[r²SCAN] Ga2SeS, sheet, +0.5% biaxial strain in its plane (remark: doubtful): hole effective mass (harmonic mean over directions) = 2.628 m_e
[vdW-DF2] Sn3Ge2C9 (R3m), at 0.5 GPa: average DOS within approximately ±0.4 eV of the Fermi level = 0.122 states/eV per atom
[SCAN] rock-salt stannous sulfide: polycrystalline shear modulus in the Voigt-Reuss-Hill approximation = 33.88 GPa, VRH-averaged elastic modulus E = 85.27 GPa, single-crystal elastic constant C11 = 144.5 GPa, single-crystal elastic constant C12 = 15.97 GPa, single-crystal elastic constant C44 = 21.43 GPa, ν_VRH = 0.258; vs observed: SnS (Pnma): shear modulus = 23.11 GPa (polycrystal, 97% dense, ultrasonic speeds), Young's modulus = 39.6 GPa (ultrasonic pulse echo), Poisson's ratio = 0.37 (ultrasonic pulse echo)
[LDA] cubic rhenium(VI) oxide, -1% uniaxial strain parallel to [001]: volume per atom = 12.6 Å^3/atom; vs observed: unstrained ReO3 (Pm-3m): volume = 13.02 Å³/atom (diffraction)
[GGA-PBEsol] AsMnSbV (P3m1, No. 156), at p = 6 GPa: total magnetic moment per atom = 0.75 μ_B/atom
[SCAN] ordered Si0.5Ge0.5O2 (P1, No. 1), at p = 4 GPa: electron band mass = 0.54 m_e
[PET-OMat-S (machine-learned potential)] BaCF2O3Zn (P6_3/m, No. 176), under biaxial strain of +3% in the (10-10) plane: E_strained − E_unstrained = 5.640 meV/atom, mean in-plane normal stress in the tension-positive convention = 2.130 GPa
[PBEsol+D3] Al3AsPSb (P3m1, No. 156): electron band mass = 0.33 m_e
[r²SCAN] CuCrP2O7 (C2): total magnetic moment per atom = 0.27 μ_B/atom
[revTPSS] CoNi (R-3m, No. 166): total magnetic moment per atom = 1.14 μ_B/atom; vs observed: CoNi (alloy, Fm-3m): saturation moment per atom = 1.235 μB (magnetic induction)
[r²SCAN] K4CrPtF12 (R-3m), +0.5% biaxial strain in the (0001) plane (remark: doubtful): average DOS within approximately ±0.4 eV of the Fermi level = 0.209 states/eV per atom, spin polarization P close to the Fermi level = 89.80 %
[GGA-PBEsol] Co4LiScSe8 (F-43m, No. 216): ΔHf = -0.56 eV/atom
[GGA-PBE] ordered GaP0.5As0.5 (Cm, No. 8), under biaxial strain of +4.5% in the (001) plane: E_strained − E_unstrained = 34.48 meV/atom, mean in-plane normal stress in the tension-positive convention = 5.275 GPa
[r²SCAN] GeSc2Se2Te2 (I-4m2, No. 119): hole effective mass (harmonic mean over directions) = 0.408 m_e
[r²SCAN] As2In4NP (R3m, No. 160): crystal density = 5.570 g/cc, mean nearest-neighbour distance = 2.443 Å, cell parameter a = 4.090 Å, c-axis length = 40.39 Å, mean first-shell distance at the In site = 2.513 Å
[GGA-PBE] Ba2LaO6Ru (R-3, No. 148), at p = 5 GPa: maximum local spin moment = 1.981 μB; vs observed: Ba2LaO6Ru (P-1) at ambient pressure: ordered moment = 1.96 μB (powder, for Ru, neutron diffraction)
[GGA-PBEsol] Cs2KAgF6 (Fm-3m): average DOS within approximately ±0.2 eV of the Fermi level = 1.029 states/eV per atom
[LDA] Ge2O8SiZr (C2/m, No. 12): crystal density = 5.719 g/cc, mean nearest-neighbour distance = 1.832 Å, cell parameter a = 8.682 Å, cell length b = 5.910 Å, c-axis length = 4.446 Å, lattice parameter β (conventional cell) = 92.03 degrees
[GGA-PBE] BrClH4NiO2 (Cm, No. 8): crystal density = 2.821 g/cc, mean nearest-neighbour distance = 1.419 Å, cell parameter a = 8.075 Å, cell length b = 8.676 Å, c-axis length = 3.631 Å, lattice parameter β (conventional cell) = 103.5 degrees
[Stillinger-Weber (force field)] ordered ZnSe0.875Te0.125 (R3m, No. 160): volume per atom = 23.6 Å^3/atom
[AM05] Zr2CN (C2/m), +3.6% biaxial strain in the (001) plane, other dimensions held: average DOS within approximately ±0.2 eV of the Fermi level = 0.274 states/eV per atom, E_strained − E_unstrained = 56.40 meV/atom, mean in-plane normal stress in the tension-positive convention = 18.57 GPa
[MACE-MPA-0 (machine-learned potential)] Ti5C2N3 (I4/mmm): polycrystalline shear modulus in the Voigt-Reuss-Hill approximation = 192.6 GPa, VRH-averaged elastic modulus E = 465.5 GPa, single-crystal elastic constant C11 = 518.5 GPa, single-crystal elastic constant C12 = 174.2 GPa, single-crystal elastic constant C13 = 108.6 GPa, single-crystal elastic constant C33 = 573.2 GPa; vs observed: Ti5C2N3 (alloy, Fm-3m): Young's modulus = 459 GPa (298 K, sound velocity); TiC0.40N0.60 (alloy, Fm-3m): shear modulus = 199 GPa (296 K, surface Brillouin scattering)
[GGA-PBEsol] alpha-elemental gallium, -2.4% uniaxial strain parallel to [010]: maximum first-shell bond length around gallium = 2.778 Å, ⟨ε⊥⟩ = 0.725 %
[GFN1-xTB (tight binding)] In2AsP (P-4m2): volume per atom = 27.2 Å^3/atom